Lattice constant c, by material and method

YPd2Si2 (I4/mmm): expt.: 9.857 Å (powder, X-ray diffraction) | calculated: DFT-r2SCAN 9.941 Å; DFT-PBEsol 9.916 Å; DFT-PBE 9.995 Å
ZrIrSn (P-62c): expt.: 7.322 Å (single crystal, single-crystal X-ray diffraction) | calculated: DFT-PBE 7.401 Å; DFT (LDA) 7.247 Å; DFT-PBEsol 7.299 Å
NaYbS2 (R-3m): expt.: 20 Å (diffraction); 19.831 Å (rhombohedral alpha-NaFeO2 delafossite, hexagonal setting, X-ray diffraction) | calculated: PBE0 19.82 Å; DFT (LDA) 19.34 Å; DFT-r2SCAN 19.77 Å
Li2VGeO5 (P4/nmm): expt.: 4.509 Å (single crystal, 298 K, single-crystal X-ray diffraction) | calculated: DFT-r2SCAN 4.512 Å